Computed values

r2SCAN predicts that Ca_V in CsCl-type RuV (1 out of 16) has a density of states within about 0.4 eV of the Fermi level of 1.310 states/eV per atom.

HSE06 predicts that Mo2W3Ta (P4/mmm) has a volume of 16.0 Å³/atom.

r2SCAN+D3(BJ)-ATM gives Sb_V in VMgO3 (Cmcm) (1 out of 6) a substitution energy of 5.61 eV.

LDA predicts that CrSeBr (P3m1) has a magnetic moment of 1.00 μB/atom.

MACE-MPA-0 (machine-learned potential) predicts that CeCs2Cl6 (Fm-3m) has a volume of 36.7 Å³/atom. Experiment gives CeCs2Cl6 (P-3m1) a volume of 32.48 Å³/atom (diffraction).

PBEsol predicts that a neutral Sc-on-Mg antisite in MgScCrS4 (Imma) (28-atom cell) (remark: doubtful: the moment doesn't fit the electron count, so bands are partly filled on this k-mesh) has a net spin moment of the cell of 12.56 μB and a largest spin moment on one atom of 2.863 μB.

GFN1-xTB (tight binding) predicts that WMoSe6 (Amm2) has a volume of 22.9 Å³/atom.

MACE-MPA-0 (machine-learned potential) gives LaC8 (P6/mmm) a bulk modulus of 212 GPa.